* hexagonal Ca$_2$PdCuP$_2$ (space group P$\bar{6}$m2, No. 187), +2% biaxial strain in (0001), no Poisson relaxation: HSE06 hybrid DFT density of states within about 0.2 eV of the Fermi energy 0.147 states/eV per atom
* tetragonal Ti$_3$Mo$_5$ (space group P4/mmm, No. 123): HSE03 density of states within about 0.2 eV of the Fermi energy 0.956 states/eV per atom
* monoclinic SrCaPd$_2$Al$_4$Si$_2$ (space group C2, No. 5), +2.4% biaxial strain in (100), no Poisson relaxation: HSE06 hybrid DFT density of states within about 0.2 eV of the Fermi energy 0.227 states/eV per atom, total energy per atom referenced to zero strain 13.29 meV/atom, direction-averaged in-plane stress σ$_{ip}$ (positive for tension) 4.325 GPa
* hexagonal SrPtCu$_4$ (space group P$\bar{6}$m2, No. 187): GAM density of states within about 0.2 eV of the Fermi energy 0.298 states/eV per atom
* tetragonal SrCuSb$_2$ (space group P4/nmm, No. 129): r2SCAN meta-GGA density of states within about 0.2 eV of the Fermi energy 0.443 states/eV per atom
* orthorhombic Ta$_2$Cu (space group Fmmm, No. 69): DFT (PBEsol) density of states within about 0.2 eV of the Fermi energy 0.710 states/eV per atom, mean carrier speed at the Fermi energy 4.893 10⁵ m/s
* Pu4BiPb3 (space group Pm-3m): HSE06 hybrid DFT (remark: not the ground state) density of states within about 0.2 eV of the Fermi energy 0.838 states/eV per atom, spin polarization ratio near the Fermi energy 3.12 %, largest local spin magnetic moment μ$_{spin}$ 5.478 μB
* tetragonal VMo$_2$SiN$_2$ (space group P4mm, No. 99): DFT (PBEsol) density of states within about 0.2 eV of the Fermi energy 0.636 states/eV per atom
* tetragonal Pd$_8$Mn (space group I4/mmm, No. 139): WC density of states within about 0.2 eV of the Fermi energy 1.373 states/eV per atom, spin polarization ratio near the Fermi energy 12.56 %, largest local spin magnetic moment μ$_{spin}$ 3.811 μB
* tetragonal ZrPt$_2$Si$_2$ (space group I4/mmm, No. 139): DFT (PBEsol) density of states within about 0.2 eV of the Fermi energy 0.665 states/eV per atom
* Ba2NiPtRu2Ge4 (space group P-4m2): DFT (PBEsol) density of states within about 0.2 eV of the Fermi energy 0.382 states/eV per atom
* orthorhombic Mg$_2$PtPd$_3$ (space group Cmmm, No. 65), +2.25% biaxial strain in (001), no Poisson relaxation: HSE12s density of states within about 0.2 eV of the Fermi energy 0.274 states/eV per atom, total energy per atom referenced to zero strain 12.28 meV/atom, direction-averaged in-plane stress σ$_{ip}$ (positive for tension) 5.376 GPa
* NbPt3 (space group Pm-3m), on the lattice of NbIr3: HSE06 hybrid DFT density of states within about 0.2 eV of the Fermi energy 0.996 states/eV per atom, mean carrier speed at the Fermi energy 3.359 10⁵ m/s, G$_{VRH}$ 96.90 GPa, polycrystalline Young's modulus (Hill) 267.3 GPa, stiffness matrix element C11 485.0 GPa, stiffness matrix element C12 310.6 GPa
* tetragonal TaW$_2$Al$_5$ (space group P4/mmm, No. 123): DFT (PBEsol) density of states within about 0.2 eV of the Fermi energy 0.676 states/eV per atom
* tetragonal MnRh$_5$Ag$_2$ (space group I4/mmm, No. 139), in the MnRh$_5$Cu$_2$ lattice: r2SCAN meta-GGA density of states within about 0.2 eV of the Fermi energy 0.889 states/eV per atom, spin polarization ratio near the Fermi energy 35.72 %, largest local spin magnetic moment μ$_{spin}$ 3.287 μB
* hexagonal Ru$_3$Ge (space group P6$_3$/mmc, No. 194): HSE06 hybrid DFT density of states within about 0.2 eV of the Fermi energy 0.961 states/eV per atom, stiffness matrix element C11 330.6 GPa, stiffness matrix element C12 299.6 GPa, stiffness matrix element C13 215.3 GPa, stiffness matrix element C33 497.4 GPa, stiffness matrix element C44 -7.65 GPa
* orthorhombic Zr$_3$Rh$_2$PdAlIn$_2$ (space group Amm2, No. 38), (001) biaxial strain, ε = -2%: HSE06 hybrid DFT density of states within about 0.2 eV of the Fermi energy 0.297 states/eV per atom, direction-averaged in-plane stress σ$_{ip}$ (positive for tension) -4.114 GPa
* tetragonal WCo$_2$Zn (space group P4/mmm, No. 123), (001) biaxial strain, ε = -0.8%: DFT (PBEsol) density of states within about 0.2 eV of the Fermi energy 0.716 states/eV per atom, mean carrier speed at the Fermi energy 4.011 10⁵ m/s, total energy per atom referenced to zero strain 1.590 meV/atom, direction-averaged in-plane stress σ$_{ip}$ (positive for tension) -2.502 GPa
* orthorhombic W$_3$C$_2$ (space group Cmcm, No. 63): HISS density of states within about 0.2 eV of the Fermi energy 0.219 states/eV per atom
* monoclinic NbPt$_2$Se$_4$Te$_2$ (space group Cm, No. 8): rev-vdW-DF2 (remark: doubtful: the average over energy may be far from the value at the Fermi level itself, and can even change the other way) density of states within about 0.2 eV of the Fermi energy 0.476 states/eV per atom
* monoclinic TaWMoS$_6$ (space group Cm, No. 8), (001) biaxial strain, ε = -2%: rev-vdW-DF2 density of states within about 0.2 eV of the Fermi energy 0.331 states/eV per atom, total energy per atom referenced to zero strain 7.421 meV/atom, direction-averaged in-plane stress σ$_{ip}$ (positive for tension) -3.255 GPa
* orthorhombic W$_2$Ru$_5$Ni (space group Amm2, No. 38), (001) biaxial strain, ε = +1%: MS-B86bl density of states within about 0.2 eV of the Fermi energy 0.650 states/eV per atom
* B11 TiAu, uniaxially strained by -1.6% along [001]: DFT-LDA density of states within about 0.2 eV of the Fermi energy 0.509 states/eV per atom, mean carrier speed at the Fermi energy 4.009 10⁵ m/s, total energy per atom referenced to zero strain 2.005 meV/atom, uniaxial stress (+ tensile, − compressive) -2.295 GPa
* TiCo2Sn (space group P4/mmm), +1% biaxial strain in the (001) plane, other dimensions held: DFT-LDA density of states within about 0.2 eV of the Fermi energy 0.907 states/eV per atom, mean carrier speed at the Fermi energy 1.853 10⁵ m/s, spin polarization ratio near the Fermi energy -22.79 %, largest local spin magnetic moment μ$_{spin}$ 0.679 μB [experimental value: unstrained TiCo2Sn (Fm-3m): ordered moment 1.03 μB (for Co, Moment per Co)]
* Ag5Cu3 (space group P4/mmm): AM05 density of states within about 0.2 eV of the Fermi energy 0.273 states/eV per atom
* cubic ScBi (space group Pm$\bar{3}$m, No. 221): DFT (PBEsol) density of states within about 0.2 eV of the Fermi energy 1.479 states/eV per atom
* rhombohedral Y$_5$N (space group R$\bar{3}$m, No. 166), uniaxially strained by -2.25% along [1$\bar{1}$00]: HSE06 hybrid DFT density of states within about 0.2 eV of the Fermi energy 0.823 states/eV per atom, total energy per atom referenced to zero strain 4.122 meV/atom, uniaxial stress (+ tensile, − compressive) -2.151 GPa
* tetragonal Sr$_2$CuPd$_3$P$_4$ (space group P$\bar{4}$m2, No. 115), (001) biaxial strain, ε = +1.5%: revTPSS (remark: doubtful) density of states within about 0.2 eV of the Fermi energy 0.384 states/eV per atom
* rhombohedral Pt$_3$Cu$_4$ (space group R3m, No. 160), (0001) biaxial strain, ε = +1%: HSE06 hybrid DFT density of states within about 0.2 eV of the Fermi energy 0.333 states/eV per atom
* tetragonal Ti$_3$Ru$_5$ (space group P4/mmm, No. 123): mBEEF density of states within about 0.2 eV of the Fermi energy 0.734 states/eV per atom
* cubic Ba$_4$AsS$_3$ (space group Pm$\bar{3}$m, No. 221): DFT (PBEsol) density of states within about 0.2 eV of the Fermi energy 0.490 states/eV per atom, G$_{VRH}$ 20.90 GPa, polycrystalline Young's modulus (Hill) 53.99 GPa, stiffness matrix element C11 86.40 GPa, stiffness matrix element C12 21.51 GPa, stiffness matrix element C44 15.46 GPa
* orthorhombic TiVB$_2$ (space group Amm2, No. 38): WC density of states within about 0.2 eV of the Fermi energy 0.476 states/eV per atom, mean carrier speed at the Fermi energy 3.609 10⁵ m/s